Crystal; Space group; Method; Atomic volume [Å³/atom]; measured
AgCl3Fe; R-3, No. 148; DFT-r2SCAN; 21.8; -
Ga5V2; P4/mbm, No. 127; DFT-r2SCAN; 15.4; volume 15.47 Å³/atom (diffraction)
K2La2Se3; R-3m, No. 166; rev-vdW-DF2; 35.4; -
Co5Ge; C2/m; DFT-r2SCAN; 11.2; -
GeZr; P213, No. 198; DFT-r2SCAN; 19.6; -
Al11As27Cd8Sn8; I-4m2, No. 119; r²SCAN+rVV10; 25.7; -
O8Ti3Zn2; P4332, No. 212; r²SCAN+U; 11.3; -
Al2CoIr; Fm-3m, No. 225; DFT-r2SCAN; 12.6; -